[HSE06+D3] Pb2V2O5(SeO3)2 (space group P-1): lattice constant a = 6.783 Å, lattice constant b = 7.136 Å, lattice constant c = 9.766 Å, cell angle α = 96.98 degrees, cell angle β = 93.09 degrees, cell angle γ = 95.61 degrees
[HSE06+D3] Sc5Ge3 (space group P63/mcm): formation energy = -1.01 eV per atom
[r²SCAN-L] CeRu4P12 (space group Im-3): calculated least direct gap = 0.25 eV; vs expt.: band gap 0.08 eV (filled skutterudite, NMR)
[PBE0] sulvanite-type copper niobium selenide: formation energy = -0.68 eV per atom
[DFT (LDA)] orthorhombic Ag8SiS6 (remark: it relaxed far from the starting structure): formation energy = -0.20 eV per atom
[MS2] CsCl-type ScRh: lattice constant a = 3.206 Å; vs expt.: a = 3.206 Å (experimental lattice constant quoted from earlier work)
[r²SCAN+U+rVV10] tungsten tetrachloride (space group C2/m, no. 12) (remark: in its own antiferromagnetic order): magnetic moment = 0.00 μB per atom
[DFT-r2SCAN] body-centered cubic sodium: bulk modulus = 8 GPa; vs expt.: bulk modulus 6.42 GPa